Calculated properties

| Crystal | Space group | System | measured | Method | Remark | Highest zone-center phonon frequency [cm⁻¹] |
|---|---|---|---|---|---|---|
| Zn2SSe | #115 | - | - | Stillinger-Weber (force field) | without LO-TO splitting | 441 |
| ScAlN2 | #123 | - | - | DFT (PBEsol) | without LO-TO splitting | 630 |
| cuprite red copper oxide | - | (110) biaxial strain, ε∥ = +2.4%, ε⊥ = 0 | unstrained Cu2O (cuprite, Pn-3m): highest zone-centre phonon = 605 cm⁻¹ (single crystal, infrared reflectance with Kramers-Kronig transformation) | DFT (PBEsol) | without LO-TO splitting | 605 |
| rhombohedral Bi2Se3 | R-3m | +1% biaxial strain in the (0001) plane | unstrained Bi2Se3 (rhombohedral alpha, R-3m): highest zone-centre phonon = 172 cm⁻¹ (single crystal, Raman spectroscopy) | DFT-LDA | without LO-TO splitting | 177 |
| LuTaO4 | P-4m2 | - | - | MACE-MPA-0+D3(BJ) (machine-learned potential) | without LO-TO splitting | 676 |
| rock-salt scandium(III) nitride | #225 | - | ScN (Fm-3m): highest zone-centre phonon = 340.7 cm⁻¹ (film, spectroscopic ellipsometry) | PET-OMat-S (machine-learned potential) | without LO-TO splitting | 278 |
| rock-salt lanthanum monophosphide | #225 | - | - | MS2 | without LO-TO splitting | 156 |
| GeSiO4 | #65 | biaxial ε∥ = +1.5%, (001) plane | - | rigid-ion Morse (force field) | without LO-TO splitting | 980 |
| hexagonal Gd2O3 | P-3m1 | - | Gd2O3 (Ia-3): highest zone-centre phonon = 569 cm⁻¹ (powder, Raman) | rigid-ion Morse (force field) | without LO-TO splitting | 496 |
| GeSi7 | P-43m | +2% uniaxial strain along [111] | - | GFN1-xTB (tight binding) | without LO-TO splitting | 433 |
| WC-type tungsten mononitride | - | biaxial ε∥ = -1.5%, (11-20) plane | - | DFT (PBEsol) | without LO-TO splitting | 511 |
| 1T-hafnium(IV) selenide | #164 | biaxial ε∥ = -0.8%, (0001) plane | - | optB88-vdW | without LO-TO splitting | 224 |
| K8SeO3 | #221 | - | - | DFT (PBE) | without LO-TO splitting | 227 |
| Ti2MoPt | Fm-3m | - | - | rev-vdW-DF2 | without LO-TO splitting | 265 |
| breithauptite (nickel monoantimonide) | - | biaxial ε∥ = +1%, (0001) plane | - | DFT (PBEsol) | without LO-TO splitting | 269 |
| NaCu3O2 | #166 | - | - | DFT (PBEsol) | without LO-TO splitting | 664 |